Computed values

Task: estimate the r²SCAN result for hexagonal YPt$_{2}$Zn$_{3}$ in P6/mmm, No. 191 (remark: doubtful).
Answer: electronic density of states near the Fermi level (within about 0.2 eV) 0.443 states/eV per atom

Q: What does r²SCAN give for orthorhombic Fe$_{2}$Pd$_{3}$Pt$_{2}$Ni in Amm2, No. 38 (on the lattice of Fe2Co3Pt2Ni)?
A: The net magnetization is 1.01 μ_B/atom.

Task: estimate the r²SCAN result for V2Fe3Pt3 in Pmmm (remark: doubtful).
Answer: ΔH$_{f}$ -0.43 eV/atom

Q: What does r²SCAN give for trigonal AuPd$_{2}$CuSn$_{2}$ in P3m1, No. 156 (+1% uniaxial strain along [1-100])?
A: The computed energy band gap is 0.00 eV.

In experiments on unstrained NbCo2Al (Fm-3m), the saturation moment per atom is 0.3375 μB.
Task: estimate the r²SCAN result for Heusler NbCo$_{2}$Al (-1.5% uniaxial strain along [001]).
Answer: net magnetization 0.50 μ_B/atom

Task: estimate the PBEsol result for Mn4 Nb1 W1 in #164.
Answer: ΔH$_{f}$ -0.17 eV/atom

Q: What does LDA give for tetragonal Sr$_{2}$HfNiO$_{6}$ in P4/mmm, No. 123 (-2.25% biaxial strain in the (110) plane, other dimensions held) (remark: doubtful: the average over energy may be far from the value at the Fermi level itself, and can even change the other way)?
A: The electronic density of states near the Fermi level (within about 0.2 eV) is 0.977 states/eV per atom.

Q: What does r²SCAN give for rhombohedral Cs$_{5}$AuAs$_{2}$ in R$\bar{3}$m, No. 166?
A: The average volume per atom is 40.4 Å³/atom.

Task: estimate the LDA result for tetragonal Ni$_{2}$FeCo in I$\bar{4}$m2, No. 119.
Answer: ΔH$_{f}$ -0.02 eV/atom

Q: What does HSE06 give for NpI3 in P63/m (remark: not the ground state)?
A: The maximum site-projected spin moment is 3.984 μ_B.

Task: estimate the r²SCAN result for rhombohedral ZnCd$_{4}$S$_{3}$Se$_{2}$ in R3m, No. 160.
Answer: harmonic average of the effective mass of holes over crystal directions 0.388 m_e

Task: estimate the MS1 result for monoclinic InCuO in P2$_{1}$/m, No. 11 (at 1.5 GPa).
Answer: electronic density of states near the Fermi level (within about 0.4 eV) 0.158 states/eV per atom

Q: What does r²SCAN give for cubic BaVO$_{3}$ in Pm$\bar{3}$m, No. 221?
A: The net magnetization is 0.20 μ_B/atom.

Q: What does r²SCAN+D3(BJ) give for monoclinic C$_{6}$F$_{4}$Cl$_{2}$ in P2$_{1}$/c, No. 14?
A: The computed minimum direct band gap is 4.094 eV.

Task: estimate the PBEsol result for hexagonal NbCu$_{2}$ in P6/mmm, No. 191.
Answer: Debye temperature Θ$_{D}$ from the average sound velocity 440.9 K

Q: What does vdW-DF3-opt1 give for C6H6S6 in P21/c (+2.4% uniaxial strain along [010], other dimensions held) (remark: doubtful: a control may not isolate what it is meant to, or may not be quite as described)?
A: The computed energy band gap is 2.35 eV.

Q: What does r²SCAN give for orthorhombic CaLa$_{2}$O$_{4}$ in Cmcm, No. 63?
A: The conduction-band effective mass is 0.96 m_e.

Q: What does r²SCAN give for orthorhombic RbTe in Pbam, No. 55 (+1.6% uniaxial strain along [100]) (remark: doubtful)?
A: The conduction-band effective mass is 0.94 m_e.

Q: What does mBEEF give for Ba2PbTe3 in P-3m1?
A: The average volume per atom is 41.3 Å³/atom.

Task: estimate the PBEsol result for cubic Sr$_{3}$CaO in Pm$\bar{3}$m, No. 221.
Answer: average volume per atom 32.2 Å³/atom

Task: estimate the r²SCAN result for orthorhombic Ti$_{2}$Nb$_{2}$RuAl$_{7}$ in Imm2, No. 44.
Answer: average volume per atom 15.6 Å³/atom

Q: What does PET-OMat-S (machine-learned potential) give for monoclinic Ba$_{2}$SrMgTe$_{4}$ in P2/m, No. 10 (remark: without LO-TO splitting)?
A: The highest-frequency Γ mode without LO–TO splitting is 161 cm^-1.

Q: What does PBEsol give for orthorhombic Na$_{6}$O$_{2}$ClBr in Cmmm, No. 65?
A: The average volume per atom is 18.4 Å³/atom.

Q: What does SCAN+rVV10 give for tetragonal Mn$_{2}$AgAl$_{3}$ in P4/mmm, No. 123 (remark: doubtful: it includes the strain energy of another functional's geometry)?
A: The ΔH$_{f}$ is -0.28 eV/atom.